Calculated properties

| Compound | Space group | Case | experiment | Theory | Remark | Result |
|---|---|---|---|---|---|---|
| Zn2STe | No. 160 | uniaxial [0001] strain of +2.25% | - | PBEsol | - | lowest zone-center optical phonon frequency (negative if imaginary) 43.27 1/cm |
| Mg4PbSiO8 | No. 216 | - | - | optB88-vdW | - | lowest zone-center optical phonon frequency (negative if imaginary) 121.3 1/cm |
| Nb3VO8 | No. 65 | uniaxial [010] strain of -2% | - | PBEsol | not the ground state; doubtful: the result may have an error that comes from the set-up or the analysis | highest spin moment of any atom 1.440 Bohr magnetons |
| ZnIn2Se4 | I-4 | +2.25% biaxial strain in the (001) plane, other dimensions held | - | PBEsol | - | energy difference ΔE with respect to the unstrained lattice 5.981 meV per atom; average in-plane stress (tensile positive) 1.520 GPa |
| AlB5P6 | Amm2 | - | - | GFN1-xTB (tight binding) | - | lowest zone-center optical phonon frequency (negative if imaginary) -279.9 1/cm |
| HfMoN2 | P-6m2 | - | - | PET-OMat-S (machine-learned potential) | - | G_VRH 124.2 GPa; Young's modulus (Voigt–Reuss–Hill average) 325.5 GPa; c11 437.9 GPa; c12 185.6 GPa; c13 208.8 GPa; c33 505.9 GPa |
| Sr3HfTiO7 | No. 107 | uniaxial [100] strain of +1.2% | - | PBEsol | - | V/N 13.8 Å³/atom |
| Fe3NiN | Pm-3m | -1.5% uniaxial strain along [110] | - | LDA | - | total DOS at the Fermi energy 1.381 states/eV per atom; spin polarisation in the vicinity of the Fermi level -43.95 %; highest spin moment of any atom 1.791 Bohr magnetons |
| silicon carbide | No. 187 | biaxially strained by +1.2% in the (0001) plane | unstrained SiC (24-layer polytype, R3m): volume = 10.37 Å³/atom (diffraction) | r2SCAN+rVV10 | - | V/N 14.3 Å³/atom |
| Ta5V3N8 | No. 42 | - | - | r2SCAN | - | electronic density of states near the Fermi level (within about 0.4 eV) 0.092 states/eV per atom |
| barium iron niobate | No. 38 | biaxially strained by +1.6% in the (001) plane | - | SevenNet-0 (machine-learned potential) | - | V/N 14.4 Å³/atom |
| Cd6S5Se | P3m1 | - | - | Stillinger-Weber (force field) | - | lowest zone-center optical phonon frequency (negative if imaginary) 42.46 1/cm |
| Ba2TiSnO6 | No. 225 | under 6 GPa pressure | - | optB88-vdW | - | computed direct gap Eg,dir 2.791 eV |
| scandium tantalate | No. 65 | in the unit cell of AlTaO4 | - | PBEsol | without LO-TO splitting | ω_max(Γ) 967 1/cm |
| Be2TaVC2 | P-6m2 | -0.75% biaxial strain in the (10-10) plane | - | PET-OMat-S (machine-learned potential) | - | energy difference ΔE with respect to the unstrained lattice 1.497 meV per atom; average in-plane stress (tensile positive) -3.742 GPa |
| AgCu2Sn | No. 156 | - | - | vdW-DF-cx | - | V/N 16.7 Å³/atom |
| Zn6S5Te | No. 8 | uniaxial [100] strain of +1% | - | Stillinger-Weber (force field) | - | energy difference ΔE with respect to the unstrained lattice 0.548 meV per atom; longitudinal stress in uniaxial tension (+) or compression (−) 0.828 GPa |
| Cs2LiVO4 | No. 36 | biaxially strained by -2% in the (001) plane | - | PBEsol | - | energy difference ΔE with respect to the unstrained lattice 3.854 meV per atom; average in-plane stress (tensile positive) -1.536 GPa |
| Mg2SnSiN4 | No. 82 | biaxially strained by +4.5% in the (001) plane | - | PBEsol | - | V/N 12.4 Å³/atom |
| B2NP | No. 156 | - | - | PET-OMat-S (machine-learned potential) | without LO-TO splitting | ω_max(Γ) 960 1/cm |
| 2H-BaMnO3 | P63/mmc | spins alternating (0001) planes | BaMnO3 (β, hexagonal, P63/mmc): density = 6.07 g/cm³ (pycnometry) | PBE | - | mass density 5.704 g cm⁻³; mean nearest-neighbour distance 2.111 Å |
| MgCu2SnTe4 | No. 82 | - | - | PET-MAD-S 1.6 (machine-learned potential) | - | V/N 30.0 Å³/atom |
| Au3Pd3In2Sn | P3m1 | - | - | PBE | - | mass density 11.93 g cm⁻³; mean nearest-neighbour distance 2.758 Å; cell length a 4.581 Å; lattice constant c 9.639 Å; mean distance between the palladium site and the 10 closest atoms 2.949 Å |
| GeSi3 | No. 115 | biaxially strained by -1% in the (100) plane | - | PBE | - | V/N 21.0 Å³/atom |